Hg3Zn3Te4Se2 (Cm) by PET-MAD-S 1.6 (machine-learned potential) -> volume 29.9 Å³/atom
m-hafnia by DFT-PBEsol -> volume 11.5 Å³/atom [expt.: volume 11.53 Å³/atom (diffraction)]
monoclinic Sc₃YAl₂N₆ (C2) by DFT-PBE -> volume 11.3 Å³/atom
delafossite AgCrO2 (R-3m) by PET-OMat-S (machine-learned potential) (remark: not the ground state) -> volume 12.6 Å³/atom [expt.: volume 11.90 Å³/atom (diffraction)]
triclinic In₄NPAs₂ (P1) by PET-MAD-S 1.6 (machine-learned potential) -> volume 24.1 Å³/atom
rutile CrO2 (P42/mnm) by SevenNet-l3i5 (machine-learned potential) -> volume 10.0 Å³/atom [expt.: volume 9.50 Å³/atom (diffraction)]
GaInN2 (C2/m) by PET-OMAD-S+D3(BJ) (machine-learned potential) -> volume 10.8 Å³/atom
rhombohedral Cd₂SeTe (R3m) by DFT-PBEsol -> volume 30.9 Å³/atom